{"formula": "silicon monoselenide", "sg": "Cmc2₁, no. 36", "xc": "r²SCAN+rVV10", "cell volume per atom [A^3/atom]": 24.4}
{"formula": "TlBiP₂Se₆", "sg": "P2₁/c, no. 14", "xc": "r²SCAN+rVV10", "cell volume per atom [A^3/atom]": 26.7}
{"formula": "Nd₂Ga₇", "sg": "Fm3̄m, no. 225", "xc": "DFT-r2SCAN", "cell volume per atom [A^3/atom]": 20.6}
{"formula": "Ti2Rh6B", "sg": "Fm-3m", "xc": "DFT-r2SCAN", "cell volume per atom [A^3/atom]": 13.4}
{"formula": "Al₂Si₂O₇", "sg": "C2/c, no. 15", "xc": "DFT-r2SCAN", "cell volume per atom [A^3/atom]": 10.5}
{"formula": "CaPtCd₂", "sg": "Pnma, no. 62", "xc": "DFT-r2SCAN", "cell volume per atom [A^3/atom]": 22.4}
{"formula": "fresnoite-type Ba₂VSi₂O₈", "xc": "r²SCAN+U", "cell volume per atom [A^3/atom]": 14.6, "experiment": "volume = 14.53 Å³/atom (diffraction)"}
{"formula": "Ba₅La₃Te₈", "sg": "R3̄m, no. 166", "xc": "r²SCAN+rVV10", "cell volume per atom [A^3/atom]": 38.8}